{"compound": "Li2O (lithium oxide)", "space_group": "#225", "method": "PBEsol", "direction-averaged hole mass m_h (harmonic mean) [m_e]": 1.300}
{"compound": "Al2BiGaSb4", "space_group": "#115", "system": "on the lattice of InGaAl2Sb4", "method": "HSE06", "theoretical minimum direct band gap [eV]": 0.683}
{"compound": "ZrPt3Se8", "space_group": "P2/m", "system": "+1.6% biaxial strain in the (001) plane, other dimensions held", "method": "PBE+D3(BJ)", "DOS near E_F (about ±0.4 eV) [states/eV per atom]": 0.262, "E(ε) − E(0) [meV per atom]": 5.777, "mean biaxial stress (tension positive) [GPa]": 2.630}
{"compound": "TaWGe2Si2", "space_group": "C2", "method": "PBEsol", "formation energy [eV per atom]": -0.22}
{"compound": "LaF3 (lanthanum fluoride)", "space_group": "#62", "system": "+1% uniaxial strain along [100], other dimensions held", "experiment": "unstrained LaF3 (P-3c1): band gap 11.2 eV (at an unstated temperature)", "method": "HSE06+D3(BJ)-ATM", "theoretical band gap [eV]": 9.57}
{"compound": "Pt2Se6V", "space_group": "#164", "method": "PBEsol", "remark": "doubtful: it includes the strain energy of another functional's geometry", "formation energy [eV per atom]": -0.46}
{"compound": "P (phosphorus)", "space_group": "#64", "system": "+1% biaxial strain in the (010) plane, other dimensions held", "method": "LDA", "lowest q = 0 optical phonon frequency ν_opt (minus sign if imaginary) [1/cm]": 75.67}
{"compound": "AlCu", "space_group": "R-3m", "experiment": "AlCu (C2/m): volume 14.03 Å³/atom (diffraction)", "method": "PBE", "atomic volume [Å³ per atom]": 13.8}
{"compound": "NaCl-type lithium hydride", "system": "-1% biaxial strain in the (001) plane", "method": "RPBE", "theoretical minimum direct band gap [eV]": 3.108}
{"compound": "B4ReTh", "space_group": "#65", "system": "+2% biaxial strain in the (001) plane, other dimensions held", "method": "r2SCAN", "DOS near E_F (about ±0.4 eV) [states/eV per atom]": 0.243, "E(ε) − E(0) [meV per atom]": 16.06, "mean biaxial stress (tension positive) [GPa]": 10.98}
{"compound": "Al2Ba3C2Hf3", "space_group": "#115", "method": "SevenNet-l3i5 (machine-learned potential)", "remark": "doubtful: it relaxed to a cell whose proportions differ from the given one's by over 8%; without LO-TO splitting", "ω_max(Γ) [1/cm]": 571}
{"compound": "S4Se4Sn3Ti", "space_group": "#12", "method": "r2SCAN", "smallest first-neighbour distance of sulfur [angstrom]": 2.446, "longest S bond length in the first coordination shell [angstrom]": 2.601}
{"compound": "AgIn", "space_group": "P4/mmm", "system": "+3.6% biaxial strain in the (001) plane, other dimensions held", "method": "PBE", "lowest q = 0 optical phonon frequency ν_opt (minus sign if imaginary) [1/cm]": 64.22}
{"compound": "Hf3O8Ti", "space_group": "#121", "system": "+2.4% uniaxial strain along [110]", "method": "PBE", "atomic volume [Å³ per atom]": 11.1}
{"compound": "skutterudite iridium triantimonide", "system": "-0.8% uniaxial strain along [111]", "method": "HSE06", "theoretical band gap [eV]": 0.70}
{"compound": "δ1-molybdenum mononitride", "method": "PBEsol", "DOS near E_F (about ±0.2 eV) [states/eV per atom]": 0.554, "mean Fermi velocity ⟨v_F⟩ [10⁵ m/s]": 6.189}
{"compound": "As3Ge5", "space_group": "#123", "system": "P4/mmm order with 58% unlike pairs", "method": "PBE", "calculated density [g/cc]": 6.061, "mean nearest-neighbour distance [angstrom]": 2.714, "lattice constant a [angstrom]": 5.448, "c-axis lattice parameter [angstrom]": 5.427}
{"compound": "Ge2BiSbTe5", "space_group": "R3m", "system": "+1.6% biaxial strain in the (0001) plane", "method": "rev-vdW-DF2", "lattice constant a [angstrom]": 4.328, "c-axis lattice parameter [angstrom]": 52.90, "calculated density [g/cc]": 6.468, "mean nearest-neighbour distance [angstrom]": 2.990, "smallest first-neighbour distance of bismuth [angstrom]": 3.097, "longest Bi bond length in the first coordination shell [angstrom]": 3.219}
{"compound": "ZnV2O6 (zinc metavanadate)", "space_group": "#5", "system": "+0.75% biaxial strain in the (001) plane", "method": "r2SCAN", "direction-averaged hole mass m_h (harmonic mean) [m_e]": 2.424}
{"compound": "Li3Pb", "space_group": "#225", "system": "on the lattice of Li3Ge", "method": "PBEsol", "remark": "without LO-TO splitting", "ω_max(Γ) [1/cm]": 435}
{"compound": "As4Cu3Mg3", "space_group": "#215", "system": "+1% biaxial strain in the (001) plane", "method": "PBE", "DOS near E_F (about ±0.2 eV) [states/eV per atom]": 0.508, "E(ε) − E(0) [meV per atom]": 0.870, "mean biaxial stress (tension positive) [GPa]": 0.730}
{"compound": "La4O9Y2", "space_group": "#12", "system": "-0.75% biaxial strain in the (100) plane", "method": "PBEsol", "m_e* [m_e]": 1.18}
{"compound": "F5LiO3Zn5", "space_group": "#160", "method": "PBEsol", "calculated density [g/cc]": 4.982, "mean nearest-neighbour distance [angstrom]": 1.976, "lattice constant a [angstrom]": 6.104, "c-axis lattice parameter [angstrom]": 14.78, "average Zn-site bond length (first coordination sphere) [angstrom]": 2.071}
{"compound": "O9SnSr3Ti2", "space_group": "#164", "method": "mBJ", "m_e* [m_e]": 1.71}
{"compound": "NiCuAl", "space_group": "P3m1", "method": "PET-OMat-S (machine-learned potential)", "B_0 [GPa]": 134}
{"compound": "Cd3Se4Zn", "space_group": "#156", "system": "+3% uniaxial strain along [11-20]", "method": "PET-MAD-S 1.6 (machine-learned potential)", "atomic volume [Å³ per atom]": 27.5}
{"compound": "BaCoCuF7", "space_group": "#5", "method": "r2SCAN", "maximum site-projected spin moment [Bohr magnetons]": 3.200}
{"compound": "NbTi9", "space_group": "#187", "method": "SCAN", "DOS near E_F (about ±0.2 eV) [states/eV per atom]": 1.104}
{"compound": "Cl3HRb4", "space_group": "#123", "system": "-1.5% biaxial strain in the (100) plane, other dimensions held", "method": "PBEsol", "remark": "without LO-TO splitting", "ω_max(Γ) [1/cm]": 571}
{"compound": "Ge2SbVO6", "space_group": "Amm2", "method": "PET-OMat-S (machine-learned potential)", "remark": "without LO-TO splitting", "ω_max(Γ) [1/cm]": 850}
{"compound": "AgInO4Sr2", "space_group": "#123", "method": "PBEsol", "theoretical band gap [eV]": 1.05}
{"compound": "SnGe9", "space_group": "Imm2", "system": "at 4 GPa", "method": "GFN1-xTB (tight binding)", "DOS near E_F (about ±0.2 eV) [states/eV per atom]": 0.038}